Simulation summary

GeSc2SeTe3 (space group Imm2, orthorhombic), +0.8% uniaxial strain along [010]; GGA-PBE; theoretical E_gap: 0.19 eV
sodium lanthanum neodymium oxide Na2LaNdO4 (space group I-4m2, tetragonal), +1% uniaxial strain along [110]; GGA-PBEsol (remark: doubtful: the cells may be in different spin or electronic states, so their differences needn't come from the stated change); theoretical E_gap: 0.54 eV
3R-S2W; GW (G0W0@PBE); theoretical E_gap: 1.49 eV [measured: optical gap = 2.07 eV (3R)]
tungsten oxide WO3 (space group P4/nmm, tetragonal); PBE0@PBE; theoretical E_gap: 2.83 eV [measured: WO3 (phase not stated): band gap = 2.7 eV (indirect, approximate)]
hafnium zirconium titanium silicide HfZrTi2Si4 (space group Pmmm, orthorhombic), at 10 GPa; vdW-DF; theoretical E_gap: 0.00 eV
tetragonal BaO3Ti, +1% biaxial strain in the (001) plane; HSE06; theoretical E_gap: 3.10 eV [measured: unstrained BaO3Ti (tetragonal, P4mm): band gap = 3.3 eV]
intermetallic TiW (space group Cmmm, orthorhombic), +3% uniaxial strain along [010], other dimensions held; GGA-PBE; theoretical E_gap: 0.00 eV
MoSe2Te2W (space group P-6m2, hexagonal); HSE06; theoretical E_gap: 0.89 eV
Ga2InN3 (space group R3), +1.6% uniaxial strain along [0001]; HSE06@PBE; theoretical E_gap: 1.81 eV
tetragonal Br6K2Sn (space group P4/mnc, tetragonal); WC; theoretical E_gap: 1.45 eV
Bi4GeSnTe8 (space group C2/m, monoclinic), -2.25% biaxial strain in the (001) plane; GGA-PBE; theoretical E_gap: 0.00 eV
intermetallic HfZrW2Cr2 (space group Imm2, orthorhombic), +0.8% uniaxial strain along [010]; GGA-PBEsol; theoretical E_gap: 0.00 eV
zinc-blende CSn (space group F-43m, cubic); GW (G0W0@PBE); theoretical E_gap: 1.33 eV
ordered Si0.25Ge1.75Mo (space group Pm, monoclinic), +1% biaxial strain in the (001) plane; WC; theoretical E_gap: 0.00 eV
ordered W0.5Mo0.5Se2 (space group P-6m2, hexagonal), +0.75% biaxial strain in the (0001) plane; TASK; theoretical E_gap: 1.07 eV [measured: W0.5Mo0.5Se2 (monolayer, P63/mmc): optical gap = 1.63 eV (monolayer, 12 K, photoluminescence)]
ordered Sn0.2Si0.8C (space group P3m1, trigonal), at 1.5 GPa; GFN1-xTB (tight binding); theoretical E_gap: 2.04 eV